First-principles data

ZrPdS<sub>4</sub> (P2/m) by HSEsol => computed band gap E<sub>g</sub> 0.51 eV
Cs<sub>4</sub>Au<sub>6</sub>S<sub>5</sub> (P31m), ε<sub>biax</sub> = +3% in the (0001) plane by GGA-PBEsol => volume 33.1 A^3/atom; vs experiment: unstrained Cs4Au6S5 (P31m): volume = 32.04 Å³/atom (diffraction)
wurtzite AlN (P63mc), +0.8% biaxial strain in the (10-10) plane by DFT-LDA => lattice parameter c 4.972 angstrom, density ρ 3.318 g/cm3, average nearest-neighbor distance ⟨d<sub>NN</sub>⟩ 1.876 angstrom, shortest Al–neighbor distance in the first coordination shell 1.876 angstrom, longest Al bond length in the first coordination shell 1.893 angstrom, ε<sub>zz</sub> (z normal to the (10-10) plane) -0.496 %; vs experiment: unstrained AlN (hexagonal, P63mc): density = 3.25 g/cm³ (293 K); unstrained AlN (wurtzite, P63mc): a = 3.11, c = 4.97 Å
PI3 (R-3) by PBE+D3(BJ) => formation energy -0.38 eV/atom; vs experiment: PI3 (P63): formation enthalpy = -10.9 kcal/mol (298 K, relative to white phosphorus)
SiGe (Ama2), +1.6% uniaxial strain along [100], other dimensions held by r2SCAN meta-GGA => min. optical phonon freq. at Γ (imag. as negative) 81.35 cm⁻¹
ordered Sn<sub>0.5</sub>Si<sub>0.5</sub>O<sub>2</sub> (Cmmm) by GGA-PBEsol => directional harmonic mean hole mass ⟨1/m<sub>h</sub>*⟩⁻¹ 1.426 m_e
CdIn<sub>2</sub>Se<sub>2</sub>Te<sub>2</sub> (C2), +3% uniaxial deformation along [100], cell otherwise fixed by HSE06 hybrid DFT => computed band gap E<sub>g</sub> 1.34 eV
Hf3Ti5N8 (P4mm) by DFT-LDA => electronic density of states near the Fermi level (within about 0.4 eV) 0.404 states/eV per atom
TaVS<sub>5</sub> (Pm) by DFT-LDA => volume 19.3 A^3/atom
In4PAs2Sb (Pmm2) by DFT-LDA => volume 28.3 A^3/atom
YSc<sub>3</sub>InN<sub>5</sub> (R3m), under +1.5% shear between [1-100] and [0001] by PET-OMat-S (machine-learned potential) => strain energy 0.837 meV/atom, shear stress 1.451 GPa
Al<sub>2</sub>Cu (P4/mmm) by PET-OMat-S (machine-learned potential) (remark: without LO-TO splitting) => highest optical phonon frequency at Γ 346 cm⁻¹
RhAuCu<sub>2</sub>Zn<sub>4</sub> (Pmmm) by GGA-PBEsol => volume 13.3 A^3/atom
CrFe<sub>4</sub> (C2/m), +3.6% strain applied along the [001] axis by GGA-PBEsol (remark: doubtful) => electronic density of states near the Fermi level (within about 0.2 eV) 0.840 states/eV per atom, DOS spin polarization near E<sub>F</sub> 25.65 %, maximum atom-resolved spin moment 2.273 μB, strain energy 13.93 meV/atom, σ (uniaxial, tension positive) 11.03 GPa
SnSi<sub>5</sub>Ge<sub>6</sub> (Cm), +0.5% strain applied along the [010] axis by rev-vdW-DF2 => directional harmonic mean hole mass ⟨1/m<sub>h</sub>*⟩⁻¹ 0.125 m_e
ordered In<sub>0.5</sub>Ga<sub>0.5</sub>S (P-6m2) by optB88-vdW => min. optical phonon freq. at Γ (imag. as negative) 27.72 cm⁻¹